Simulation summary

HSE06 predicts that monoclinic HfIn2SiO7 [Cm, No. 8] has a computed minimum direct band gap of 4.456 eV.

GGA-PBEsol gives monoclinic Pt3Rh2Ir2Fe2 [Cm, No. 8] (remark: not the ground state) a net magnetization of 0.7 Bohr magnetons per atom.

GGA-PBEsol predicts that substitutional Se on the vanadium site (4-fold site) in β-divanadium pentoxide (1 out of 8) has a total spin moment ms of the cell of 0.997 μ_B and a maximum spin magnetic moment on a single atom of 0.145 μ_B.

HSE06 gives a monoclinic Cd3SSe2(010) slab [Cc, No. 9] (slab thickness = 12.7 Å) a mean NN distance of 2.549 Å, a distance between the top and bottom atomic planes of the slab of 11.11 Å and a minimum distance between any two atoms of 2.469 Å.

r²SCAN gives a neutral Si vacancy (next to 2 Si, 2 Ti and 2 V) in TiTa2VSi8 [C2] (36-atom cell, from the pure elements) a defect formation enthalpy ΔHf of -1.0 eV.

r²SCAN predicts that a cubic Sc6Mg2N(111) slab [Fm-3m, No. 225] (slab thickness = 10.4 Å) has a specific surface energy of 1.3 J/m².

HSE06 predicts that a neutral native Rb interstitial in cubic CdLiRb2F6 [Fm-3m, No. 225] (40-atom supercell) (remark: doubtful: the average over energy may be far from the value at the Fermi level itself, and can even change the other way) has a density of states within about 0.4 eV of the Fermi energy of 0.384 states/eV per atom.

HISS predicts that an orthorhombic SnAu(100) slab [Pnma, No. 62] (slab thickness = 4.3 Å) (remark: doubtful: it includes the strain energy of another functional's geometry) has a specific surface energy of 0.6 J/m².

r²SCAN predicts that inverse perovskite PbBa3O has a volume of 33 Å^3/atom. When it is measured, the volume is 32.54 Å³/atom (diffraction).

r²SCAN gives a neutral Se vacancy (site 3 of 5) in monoclinic Mo3WSe5Te3 [Pm, No. 6] (pure-element reservoirs, 24-atom supercell) (remark: doubtful: it includes the strain energy of another functional's geometry) a defect formation enthalpy ΔHf of 3.2 eV.

HSE06 predicts that substitutional Pb on the Zr site in hexagonal NbZrHf2N4 [P-6m2, No. 187] (1 out of 4) has a density of states within about 0.4 eV of the Fermi energy of 0.242 states/eV per atom.

GGA-PBEsol predicts that orthorhombic In2PdSc [Cmcm, No. 63] has a Debye temperature derived from elastic moduli of 261.8 K.